compound & symmetry & theory & cell volume per atom [Å³ per atom] & experimental value \\
\hline
PbBr2 & Cmce & rev-vdW-DF2 & 36.2 & PbBr2 (Pnma): volume = 30.32 Å³/atom (diffraction) \\